1. La6Cu2SiGeSe14 in P3, -3.6% uniaxial strain along [1-100]: DFT (PBEsol) mean atomic volume 24.3 Å3/atom
2. RbZn₄P₂Bi in No. 166: SOGGA mean atomic volume 22.5 Å3/atom
3. tetragonal PbTiO3 in P4mm, +2% biaxial strain in the (100) plane: DFT (r2SCAN) mean atomic volume 13.6 Å3/atom; vs lab value: unstrained PbTiO3 (P4mm): volume = 12.67 Å³/atom (158 K, diffraction)
4. indium gallium aluminum antimonide (InGa₃AlSb₅) in No. 160, (0001) biaxial strain, ε = -1%: DFT (PBEsol) mean atomic volume 29.4 Å3/atom